First-principles data

HSE03 run on Mg4Zn3O7 (#12) finished: theoretical widest gap near the Fermi level = 3.583 eV, theoretical gap between filled and empty levels = 3.583 eV
PBEsol+U run on Hg2Zn3S4Se (#8) finished: theoretical widest gap near the Fermi level = 0.313 eV, theoretical gap between filled and empty levels = 0.313 eV
r²SCAN+rVV10 run on cubic antiperovskite Ca3SnO, point defect V_Sn (q = 0), 35-atom cell finished: theoretical widest gap near the Fermi level = 0.617 eV, theoretical gap between filled and empty levels = 0.000 eV
DFT-r2SCAN run on GeSiO4 (C2221), Bi substituting for Ge, 1 in 4 finished: theoretical widest gap near the Fermi level = 3.348 eV, theoretical gap between filled and empty levels = 0.852 eV
revPBE run on Li6MgCl8 (#139), point defect Co_Li, 1 in 12 finished: theoretical widest gap near the Fermi level = 3.049 eV, theoretical gap between filled and empty levels = 1.294 eV
PBEsol+D3(BJ) run on Zn2Sn2P3As (#5), point defect S_P (site 2 of 2), under -1% of biaxial strain in the (010) plane ({100} on the underlying tetragonal axes), 16.7% S finished: theoretical widest gap near the Fermi level = 0.209 eV, theoretical gap between filled and empty levels = 0.000 eV
DFT-HSE06 run on MgS (P63mc) finished: theoretical widest gap near the Fermi level = 4.563 eV, theoretical gap between filled and empty levels = 4.563 eV
HSE06@PBE run on GaAl3O6 (R3) finished: theoretical widest gap near the Fermi level = 6.313 eV, theoretical gap between filled and empty levels = 6.313 eV [experimental value: GaAl3O6 (alloy, R-3c): band gap = 7.88 eV (film, XPS energy-loss onset)]
DFT-HSE06 run on GeSi2N4 (#9), point defect Sb_Si (site 2 of 2), 1 in 8 finished: theoretical widest gap near the Fermi level = 1.573 eV, theoretical gap between filled and empty levels = 0.733 eV, largest spin moment on one atom = 0.185 μB
DFT-PBEsol run on Li2PtH4 (#139), point defect V_Li (q = 0), 28-atom cell finished: theoretical widest gap near the Fermi level = 1.813 eV, theoretical gap between filled and empty levels = 0.000 eV
HSEsol run on double perovskite Cs2AgInBr6 (#225) (remark: doubtful) finished: theoretical widest gap near the Fermi level = 1.228 eV [experimental value: optical gap = 2.36 eV (powder, diffuse reflectance)]
DFT-PBE run on Ge3SiO8 (#65), point defect O_i (q = 0), 24-atom cell finished: theoretical widest gap near the Fermi level = 1.827 eV, theoretical gap between filled and empty levels = 1.827 eV
RPBE run on HfZrTi2O8 (Cm) finished: theoretical widest gap near the Fermi level = 2.889 eV, theoretical gap between filled and empty levels = 2.889 eV
r²SCAN+D3(BJ) run on Mg2H2O3 (#164) finished: theoretical widest gap near the Fermi level = 4.897 eV, theoretical gap between filled and empty levels = 4.897 eV
HSE06@PBE run on KBe2BO3F2 (#155) finished: theoretical widest gap near the Fermi level = 8.018 eV, theoretical gap between filled and empty levels = 8.018 eV [experimental value: optical gap = 8.45 eV (UV absorption edge)]
PBE0 run on YGa4AlN6 (P3m1), C substituting for N (site 6 of 6), 16.7% C (remark: doubtful) finished: theoretical widest gap near the Fermi level = 0.827 eV, net spin moment of the cell = 0.360 μB, largest spin moment on one atom = 0.149 μB
DFT-PBEsol run on T2-MgAl2C2 (#164) finished: theoretical widest gap near the Fermi level = 1.659 eV, theoretical gap between filled and empty levels = 1.659 eV
DFT-PBEsol run on CsTlClI (#99), point defect V_Cs (q = 0), 32-atom cell finished: theoretical widest gap near the Fermi level = 2.358 eV, theoretical gap between filled and empty levels = 0.000 eV
r²SCAN+rVV10 run on Na2NiO2 (#12) finished: theoretical widest gap near the Fermi level = 1.243 eV, theoretical gap between filled and empty levels = 1.243 eV
DFT-PBE run on Li2ClBr (#156), point defect Li_i (q = 0), 36-atom cell finished: theoretical widest gap near the Fermi level = 5.051 eV, theoretical gap between filled and empty levels = 0.000 eV
DFT-PBEsol run on SnGe4Si (#5) finished: theoretical widest gap near the Fermi level = 0.298 eV, theoretical gap between filled and empty levels = 0.298 eV
AM05 run on β-Ge3N4 (#176) finished: theoretical widest gap near the Fermi level = 1.987 eV, theoretical gap between filled and empty levels = 1.987 eV
DFT-PBE run on GaAlO3 (#161), point defect Ge_Al, 25% Ge (remark: doubtful: the moment doesn't fit the electron count, so bands are partly filled on this k-mesh) finished: theoretical widest gap near the Fermi level = 2.615 eV, theoretical gap between filled and empty levels = 0.000 eV [experimental value: GaAlO3 (alloy, R-3c): band gap = 6.45 eV (film, XPS energy-loss onset)]
DFT-r2SCAN run on Si (#2), point defect V_Si (q = 0) (site 4 of 4), 32-atom cell finished: theoretical widest gap near the Fermi level = 0.322 eV, theoretical gap between filled and empty levels = 0.322 eV [experimental value: undoped Si (phase not stated): band gap = 1.12 eV (298 K, indirect, bulk)]